[r²SCAN] HAsO2 (metaarsenious acid) in No. 33: electronic part of the relative permittivity at the r²SCAN level = 3.28
[HSE] In2TeO6 (indium tellurate) in No. 150: calculated energy band gap = 3.2 eV
[Boltzmann equation in the hybrid HSE06] pyrochlore yttrium digermanate: fractional contribution of the wave-like channel to κ_ph at room temperature (BTE, HSE06 force constants) = 9.66 %, HSE06 Boltzmann-transport lattice thermal conductivity anisotropy (highest/lowest direction) at room temperature = 1.00, lattice contribution to the thermal conductivity at room temperature, minimized over direction (Boltzmann equation, HSE06 hybrid functional) = 6.33 W/(m·K), average frequency-normalised phonon broadening at room temperature at the HSE06 level = 2.5 %, directionally averaged HSE06 κ_L at room temperature = 6.33 W/(m·K)
[HSE06, on the structure from r2SCAN] K2Hg3Ge2Se8 in Aea2: ion-clamped dielectric constant from the HSE06 hybrid functional = 5.56
[harmonic phonons in HSE06 (as a correction to r2SCAN's)] spinel zinc gallium oxide: HSE06 mean phonon frequency ⟨ω⟩ = 373.4 cm-1, E_ZPE from HSE06 phonons = 69.4 meV per atom, HSE06 frequency of the lowest cell-doubling zone-boundary mode (imaginary modes shown as negative) = 94 cm-1, maximum phonon frequency (HSE06) = 716 cm-1
[r2SCAN+U] La2FeAlO6 in No. 148: volume per atom = 12 Å3/atom
[r²SCAN] CrCo2 in No. 63: formation energy per atom = 0.2 eV atom⁻¹
[LDA] gray arsenic in No. 166: volume per atom = 20 Å3/atom; vs expt.: volume 21.52 Å³/atom (299 K, diffraction)
[HSE] Ruddlesden-Popper Ba2ZrO4 in No. 139, temperature: 300: lattice thermal conductivity along the most conductive direction at room temperature from the Boltzmann transport equation with HSE06 = 3.53 W/(m·K), κ_L,avg (300 K, isotopically pure, BTE, HSE06) = 3.23 W/(m·K), Γ_4ph/Γ_total of heat-carrying modes (300 K, BTE, HSE06) = 21.3 %, HSE06 BTE mean free path Λ_50 at 50% thermal conductivity accumulation at room temperature = 6.5 nm, lattice thermal conductivity along the a axis at room temperature from the Boltzmann transport equation with HSE06 = 3.53 W/(m·K), lattice thermal conductivity κ_b at room temperature from HSE06 BTE calculations = 3.53 W/(m·K)
[Meep, on r2SCAN] SrPdCu in Pnma: wire-grid polarizer extinction ratio at 365 nm = 23.4 dB, wire grid polarizer transmission (365 nm) = 65 %
[HSE06, with r2SCAN's spin-orbit correction] SrCeO3 (strontium cerium oxide) in No. 62: calculated photodiode band gap = 4.03 eV
[HSE] ordered Mg0.75Zn0.25Se in No. 31: volume per atom = 26 Å3/atom
[r²SCAN] TaGa2 in No. 141: bulk modulus K = 149 GPa
[the Bethe-Salpeter equation (on r2SCAN's bands, from G0W0's gap)] MgZnSnO4 in No. 74: calculated lowest dipole-allowed excitonic transition energy (using the G_0W_0 gap) = 4.45 eV
[r²SCAN] CsPtTl4 in No. 51: G = 9 GPa, Young's modulus = 23 GPa
[Boltzmann equation in r2SCAN+rVV10] CaLa2Te4 in No. 122: coherence fraction κ_C/(κ_P + κ_C) at room temperature from r2SCAN BTE calculations = 19.12 %, highest-to-lowest directional ratio of lattice thermal conductivity κ_l at room temperature obtained by solving the BTE with r2SCAN force constants = 1.03, minimum principal component of κ_ph(300 K) from the BTE at the r²SCAN level = 0.98 W/(m·K), mean phonon Γ/ω at room temperature (r2SCAN BTE) = 2.34 %, average κ_lat (r2SCAN+vdW, 300 K) = 0.987 W/(m·K)
[r²SCAN] ordered AgGaTe1.5S0.5 in No. 5, (110) facet: surface energy = 0.3 J/m²
[Boltzmann equation in r2SCAN] double perovskite Ba2ScSbO6: highest-to-lowest directional ratio of lattice thermal conductivity κ_l at room temperature obtained by solving the BTE with r2SCAN force constants = 1.00, minimum principal component of κ_ph(300 K) from the BTE at the r²SCAN level = 8.98 W/(m·K), mean fractional phonon linewidth ⟨Γ/ω⟩ at room temperature from r²SCAN = 1.5 %, isotropic average of the lattice thermal conductivity tensor at room temperature (Boltzmann transport, r2SCAN meta-GGA) = 8.98 W/(m·K)
[r2SCAN+U] Sr2GaNbO6 in No. 87: static k value = 30
[Boltzmann equation in r2SCAN] zincblende Ge0.5Si0.5, temperature: 100: isotropic average of the lattice thermal conductivity tensor at 100 K (Boltzmann transport, r2SCAN meta-GGA) = 478.79 W/(m·K), minimum principal component of κ_ph(100 K) from the BTE at the r²SCAN level = 478.79 W/(m·K), highest-to-lowest directional ratio of lattice thermal conductivity κ_l at 100 K obtained by solving the BTE with r2SCAN force constants = 1.00, mean phonon Γ/ω at 100 K (r2SCAN BTE) = 0.03 %
[r²SCAN] Na3GeTe3 in No. 14: density = 3.89 g/cm^3, energy above the convex hull of competing phases = 9 meV per atom, cohesive energy = 2.79 eV atom⁻¹; vs expt.: Na3GeTe3 (monoclinic): density 3.91 g/cm³ (X-ray density)
[r2SCAN+U] SrCr2O6 in No. 12: density = 4.19 g/cm^3, energy above the convex hull of competing phases = 196 meV per atom
[r²SCAN] ErZn2 in No. 74: middle principal plasma frequency normalised by the highest = 0.83, flat-surface solar absorptance = 37 %, luminous transmittance in daylight (200 nm film) = 0.00 %, Q_LSP (−ε′/ε″) at 555 nm = 0.53, optical reflectance for 555 nm light = 55 %, 555 nm reflectivity contrast between light polarizations = 21 points
[r2SCAN+rVV10] 1T-zirconium(IV) telluride in No. 164: magnetic moment = 0.0 μ_B/atom
[r²SCAN] Pd4Cu5Sb in No. 2, (02-1) facet: surface energy = 1.3 J/m²
[HSE] K3DySb2O6 in No. 164 (remark: 4f levels left out): calculated energy band gap = 3.8 eV
[HSE] Ag3AsS4 (silver tetrathioarsenate) in No. 31: volume per atom = 23 Å3/atom; vs expt.: volume 22.33 Å³/atom (diffraction)
[HSE] InB3O6 in No. 29: calculated energy band gap = 3.9 eV
[r²SCAN] Zr2Ni2Pd in P4/mbm: volume per atom = 16 Å3/atom
[r²SCAN] hcp palladium in No. 194: bulk modulus K = 182 GPa; vs expt.: Pd (Fm-3m): bulk modulus 180.8 GPa (300 K)
[r²SCAN] Ti3Al in P63/mmc: calculated energy band gap = 0.0 eV; vs expt.: band gap 0 eV (metallic, no gap)
[rev-vdW-DF2] HoSeF in No. 62 (remark: with a line 89% as strong at 189 cm⁻¹): ν (strongest Raman line) = 151.2 cm-1